Calculated properties

revTPSS gives cubic La₂Sn₂O₇ in #227 (-3% uniaxial strain along [001], other dimensions held) an effective mass of electrons of 0.34 m₀.

PET-OMat-S (machine-learned potential) predicts that cubic Nb₃W₅ in #229 (-2.4% biaxial strain in the (001) plane) has a volume per atom of 16.4 A^3/atom.

PET-OMat-S (machine-learned potential) gives Fe7Mn3 in P3m1 (+6.75% shear strain between [0001] and [11-20]) a strain energy of 15.81 meV per atom and a shear stress of 7.168 GPa.

SevenNet-0 (machine-learned potential) predicts that tetragonal Y₆Sc₂CN in #123 has an enthalpy of formation of -0.44 eV atom⁻¹.

DFT (r2SCAN) gives orthorhombic Pd₄Ag₅ in #71 (-3% biaxial strain in the (100) plane) an a of 2.957 Å, a unit cell dimension b of 8.280 Å, a c of 11.55 Å, a density ρ of 11.34 g/cm3, an average nearest-neighbor distance of 2.752 Å and a shortest Ag–X distance (X in the first shell) of 2.746 Å.

DFT (r2SCAN) predicts that rhombohedral Sn₂Ge₅Se₇ in #166 (+3% biaxial strain in the (0001) plane) has a strain energy of 12.37 meV per atom and a mean biaxial stress (tension positive) of 2.795 GPa.

hybrid DFT (HSE06) gives Ba2MgMnO6 in Fm-3m a largest atomic spin magnetic moment of 2.966 Bohr magnetons.

DFT (r2SCAN) gives Gd2PtAl4Si2 in I4/mmm a theoretical E_gap of 0.00 eV.

PBEsol+DMFT predicts that cubic CoNi₇ in #225 has a largest paramagnetic-state d-shell local moment at long times of 1.354 Bohr magnetons, a maximum short-time (τ = 0) d-shell moment of 1.781 Bohr magnetons and a quasiparticle mass enhancement factor m*/m_b of 2.526.

DD-PBE0 predicts that tetragonal Cd₂TeSO₈ in #115 (at 0.5 GPa) (remark: doubtful: the cell may not be fully relaxed) has a theoretical E_gap of 6.72 eV.

DFT (PBEsol) gives orthorhombic Fr₃KBr₄ in #65 (+3% uniaxial strain along [010], other dimensions held) an effective mass of electrons of 0.34 m₀.

hybrid DFT (HSE06) predicts that orthorhombic NiVO₄ in #74 (+2.4% biaxial strain in the (001) plane, other dimensions held) has a net spin moment of 0.17 μ_B/atom.

MACE-MPA-0 (machine-learned potential) predicts that tetragonal AlW₈ in #139 has a VRH shear modulus G of 112.7 GPa, an aggregate Young's modulus Y (VRH) of 301.0 GPa, a second-order elastic constant C11 of 416.1 GPa, a second-order elastic constant C12 of 236.8 GPa, a second-order elastic constant C13 of 233.7 GPa and a second-order elastic constant C33 of 511.2 GPa.

HSE06+D3 gives rhombohedral N in #167 (at 0.5 GPa) (remark: doubtful: the pseudopotential, basis or grid may have caused an error) a volume per atom of 19.1 A^3/atom.

DFT (PBEsol) predicts that cubic MgScPdNi in #216 has a volume per atom of 15.6 A^3/atom.

WC predicts that trigonal Co₂AlSi₂ in #164 (-3% biaxial strain in the (0001) plane) has a near-Fermi-level density of states (DOS, window half-width ≈ 0.2 eV) of 0.260 states/eV per atom.

DFT (r2SCAN) predicts that monoclinic ordered Mg₀.₅Zn₁.₅MnSSe₂ in #8 (on the lattice of MgZn3Cd2S2Se4) has a net spin moment of 0.83 μ_B/atom.

DFT (PBEsol) gives trigonal Cd₂Pb₃SnS₆ in #156 a compression modulus of 67 GPa.

DFT (PBEsol) predicts that Fe3Sn in P63/mmc has a near-Fermi-level density of states (DOS, window half-width ≈ 0.2 eV) of 0.660 states/eV per atom, a spin polarization near the Fermi level of -7.64 % and a largest atomic spin magnetic moment of 2.239 Bohr magnetons. Measurements on it find an ordered moment of 2.2 μB (for Fe, saturation magnetisation).

hybrid DFT (HSE06) gives CaZn in Pm-3m (remark: doubtful: it includes the strain energy of another functional's geometry) an enthalpy of formation of -0.19 eV atom⁻¹.

DFT (PBEsol) predicts that Dy6Al2O in Fm-3m has a net spin moment of 3.16 μ_B/atom.

DD-RSH-CAM gives tetragonal Ca₂TiO₄ in #91 a theoretical minimum vertical band gap of 6.563 eV.

DFT (PBEsol) predicts that triclinic C₄H₁₂Br₆O₄Ta₂ in #2 has a theoretical minimum vertical band gap of 2.581 eV.

PET-OMat-S (machine-learned potential) gives tetragonal YTi₄Mn₅ in #123 a compression modulus of 94 GPa.